{"formula": "tetragonal Zr-Cu-Al compound ZrCuAl2", "sg": "P4/mmm", "xc": "DFT-LDA", "N(E) within ~0.4 eV of EF [states/eV per atom]": 0.406}
{"formula": "orthorhombic BaSnO3 (barium metastannate)", "sg": "Pnma", "xc": "SevenNet-0+D3(BJ) (machine-learned potential)", "atomic volume [Å3/atom]": 18.7, "expt.": "BaSnO3 (Pm-3m): volume = 13.87 Å³/atom (diffraction)"}
{"formula": "LaPtGe3", "sg": "I4mm", "case": "(100) surface, 6.7 Å film", "xc": "TM", "N(E) within ~0.2 eV of EF [states/eV per atom]": 0.523}
{"formula": "hexagonal Mo-Ru-Co compound MoRu4Co", "sg": "P-6m2", "case": "(11-20) slab, 4.0 Å film", "xc": "GGA-PBEsol", "surface energy per unit area [J/m²]": 3.20}
{"formula": "orthorhombic Pb3SeTe2", "sg": "Immm", "case": "(001) slab, 20.1 Å film", "xc": "LAK", "electron affinity (EA) [eV]": 4.11}
{"formula": "monoclinic Cu2ZnSiSSe3", "sg": "Cm", "case": "(010) slab, 3.8 Å film", "xc": "DFT-LDA", "electron affinity (EA) [eV]": 3.72}
{"formula": "tetragonal Co-Pt compound Co2Pt3", "sg": "I4/mmm", "case": "Fe_Co center, 1 in 10", "xc": "HSE06 hybrid DFT", "N(E) within ~0.4 eV of EF [states/eV per atom]": 0.320, "spin polarization near the Fermi level [%]": -28.93, "total spin magnetic moment of the cell [μ_B]": 28.02, "max. atomic spin moment ms [μ_B]": 3.655}
{"formula": "trigonal magnesium niobium oxide Mg3Nb6O11", "sg": "P-3m1", "case": "Y_Mg center (6-fold site), 1 in 6", "xc": "HSE06 hybrid DFT", "remark": "doubtful: it includes the strain energy of another functional's geometry", "substitutional energy [eV]": 0.02}
{"formula": "tetragonal indium gallium nitride In2Ga3N5", "sg": "I-4m2", "case": "As_N center (site 2 of 3), 1 in 25", "xc": "DFT-LDA", "remark": "doubtful: it includes the strain energy of another functional's geometry", "substitutional energy [eV]": 2.67}
{"formula": "Al6BP7", "sg": "R3m", "case": "Se substituting for P (site 4 of 7), 1 in 21", "xc": "GGA-PBEsol", "remark": "doubtful", "total spin magnetic moment of the cell [μ_B]": 0.381, "max. atomic spin moment ms [μ_B]": 0.008}
{"formula": "rhombohedral Mg-Au-Cu compound Mg4Au3Cu", "sg": "R-3m", "case": "(11-20) slab, 9.1 Å film", "xc": "r2SCAN meta-GGA", "average nearest-neighbour interatomic distance [angstrom]": 2.732, "separation of the film's two opposite outermost atomic planes [angstrom]": 7.051, "minimum interatomic distance [angstrom]": 2.675}
{"formula": "rhombohedral InAl3P2Sb2", "sg": "R3m", "case": "(11-20) slab, 6.3 Å film", "xc": "HSE06 hybrid DFT", "surface energy per unit area [J/m²]": 0.67}